Simulation summary

hexagonal NiSe (space group No. 194); DFT-r2SCAN; V/N: 16 Å^3/atom; vs lab value: volume = 15.55 Å³/atom (diffraction)